Calculated properties

Ru2C3 (space group #194); MACE-MPA-0 (machine-learned potential); enthalpy of formation 0.60 eV per atom
gamma-InSe (space group #160); r2SCAN+D3(BJ); calculated Eg 0.82 eV [experimental value: band gap = 1.25 eV (γ, single crystal, 298 K, PL peak energy, exfoliated multilayer flake about 20 nm thick, photoluminescence)]
La6ZnAlC2 (space group #123), lattice parameters set to La6ZnInC2 values; PBE; density of states N(E) averaged over approximately EF ± 0.2 eV 1.054 states/eV per atom
2H-BaMnO3 (space group #194); PBEsol; V/N 13.3 Å³ per atom [experimental value: volume = 13.54 Å³/atom (diffraction)]
NbTa3O8 (space group P4/mmm); PBE (remark: doubtful); density of states N(E) averaged over approximately EF ± 0.4 eV 0.873 states/eV per atom
In3Ga4As3Sb4 (space group #160); LDA (remark: doubtful: it includes the strain energy of another functional's geometry); enthalpy of formation -0.14 eV per atom
HfO2 (space group P-3m1), +5.4% shear strain between [11-20] and [0001]; PBE+D3(BJ); calculated Eg 4.50 eV [experimental value: unstrained HfO2 (monoclinic, P21/c): band gap = 5.7 eV]
ordered ZnIn0.5Al1.5O4 (space group #8), (100) biaxial strain, ε = -1.5%; PBE+D3(BJ) (remark: doubtful); mh* (harmonic average over directions) 1.999 m_0
ordered Ga0.75Al0.25P (space group #25); PW91; V/N 21.1 Å³ per atom
Mg4S3Te (space group Pm), +2.25% uniaxial strain along [010]; r2SCAN; calculated Eg 2.83 eV
ordered In0.75Ga0.25Se (space group #156), (0001) biaxial strain, ε = -1%; r2SCAN; calculated Eg 0.93 eV
AuAlBr4 (space group #166); PBE+D3(BJ); density of states N(E) averaged over approximately EF ± 0.2 eV 0.925 states/eV per atom
Pb3SnZr2O9 (space group #65), at p = 12 GPa; PBEsol; V/N 13.2 Å³ per atom
rhombohedral double perovskite Ba2BiSbO6, (10-10) biaxial strain, ε = +1.6%; MACE-MPA-0 (machine-learned potential); lowest optical phonon frequency at Γ (imaginary shown as negative) 56.47 cm^-1
WS2, two-dimensional crystal, both in-plane lattice constants changed by +1%; PBEsol; IP 5.59 eV
InPS4 (space group #82), (001) biaxial strain, ε = +1%; PBE0@PBE; calculated Eg 4.11 eV [experimental value: unstrained InPS4 (I-4): band gap = 3.44 eV]
1T-HfSe2 (space group P-3m1), at 4 GPa; vdW-DF-C09; V/N 22.5 Å³ per atom
TiPbPBr, two-dimensional crystal; LDA (remark: doubtful: it includes the strain energy of another functional's geometry); enthalpy of formation -0.67 eV per atom
ScNbO4 (space group #4); r2SCAN; calculated Eg (direct) 3.145 eV [experimental value: ScNbO4 (monoclinic wolframite-type, P2/c): band gap = 4.8 eV (powder, UV-vis diffuse reflectance)]
HfF2I2 (space group #65), -0.8% strain applied along the [100] axis; HSE06@PBE; calculated Eg 2.69 eV
GaP (space group R-3m), -1.6% biaxial strain in the (10-10) plane; LDA; mh* (harmonic average over directions) 0.221 m_0; strain energy 6.123 meV per atom; average in-plane stress (tensile positive) -3.101 GPa [experimental value: unstrained GaP (F-43m): hole mass = 0.67 m_e (300 K)]
InGa2Al3N6 (space group P3m1); PBE; V/N 11.9 Å³ per atom
Pb2SnTiO6 (space group #99); PBEsol (remark: without LO-TO splitting); highest Γ-point phonon frequency 750 cm^-1
half-Heusler HfPtGe (space group F-43m); PET-MAD-S 1.6+D3(BJ) (machine-learned potential); Hill shear modulus 55.82 GPa; VRH Young's modulus 150.3 GPa; elastic stiffness constant C11 212.3 GPa; elastic stiffness constant C12 138.1 GPa; elastic stiffness constant C44 73.38 GPa; isotropic Poisson ratio (VRH) 0.346
Zn2SeTe (space group Pm), Pm order with 44% unlike pairs; PBEsol; crystal density 5.608 g/cm³; mean nearest-neighbour (NN) spacing 2.484 angstrom; unit cell dimension a 7.158 angstrom; lattice parameter b 4.140 angstrom; unit cell dimension c 10.11 angstrom; conventional unit-cell parameter β 90.09 degrees
Ta (space group #225); PBE; V/N 18.8 Å³ per atom [experimental value: Ta (P-421m): volume = 18.41 Å³/atom (diffraction)]
NiPS3 (space group C2/m), +1.5% biaxial strain in the (001) plane; LDA; net magnetic moment μ 0.00 μB per atom
Fe4PtNi3 (space group #12), (001) biaxial strain, ε = +2%; PBEsol; net magnetic moment μ 1.61 μB per atom
Na2VOsO6 (space group #166), lattice parameters set to Na2NbOsO6 values; PBEsol; density of states N(E) averaged over approximately EF ± 0.2 eV 0.361 states/eV per atom
Al2InN3 (space group #164); r2SCAN; elastic stiffness constant C33 568.5 GPa; elastic stiffness constant C44 145.4 GPa; isotropic Poisson ratio (VRH) 0.226; polycrystalline longitudinal sound velocity 8.681 km/s; polycrystalline shear wave velocity 5.168 km/s; Debye temperature from elastic wave velocities 799.0 K
ferroelectric LiNbO3 (space group #161), (10-10) biaxial strain, ε = +2.4%; PBEsol (remark: doubtful); average electron effective mass 1.05 m_0
AuO2 (space group #141); PBEsol; V/N 13.7 Å³ per atom